Computed values

Compound; Symmetry; System; Functional; Remark; Average volume per atom [Å³ per atom]; lab value
C6H2I2N2O; P212121, orthorhombic; -; r2SCAN+D3(BJ); -; 16; -
TaMo3SSe7; Pm; -; GFN1-xTB (tight binding); doubtful: it relaxed to a cell whose proportions differ from the given one's by over 8%; 19; -
Y3Ni4Zn2; C2/m, monoclinic; -; PBEsol; -; 17; -
BaAg2Pd; Cmcm, orthorhombic; (100) biaxial strain, ε = +1.6%; PET-MAD-S 1.6 (machine-learned potential); -; 25; -
silver indium ditelluride; P3m1, trigonal; (0001) biaxial strain, ε = -1.6%; MACE-MPA-0 (machine-learned potential); -; 34; unstrained AgInTe2 (I-42d): volume = 33.02 Å³/atom (diffraction)
shcherbinaite (divanadium pentoxide); -; -; PBEsol; -; 13; volume = 12.91 Å³/atom (diffraction)
V2WCr2; R-3m, rhombohedral; -; HSE06; -; 13; -
indium orthovanadate-III; -; pressure: 5 GPa; r2SCAN; -; 13; InVO4 (Cmcm) at ambient pressure: volume = 13.53 Å³/atom (diffraction)
BaSr2Mg3O6; C2, monoclinic; -; HSE06; -; 16; -
Sc5GeSeS4; C2/m, monoclinic; (010) biaxial strain, ε = +2.4%; PBEsol; -; 20; -
Sc2GeAt2; R-3m, rhombohedral; -; rev-vdW-DF2; -; 29; -
Mo6SnGe; P4/mmm; -; PBEsol; -; 16; -
La2Sc6SbAs7; Imm2, orthorhombic; -; r2SCAN; -; 24; -
SrTaB4; P6/mmm; -; PBEsol; -; 11; -
Hf3SiO8; I-42m, tetragonal; -; MS-PBEl; -; 11; -
MgBeCd4Se6; P3m1, trigonal; -; SevenNet-0 (machine-learned potential); -; 27; -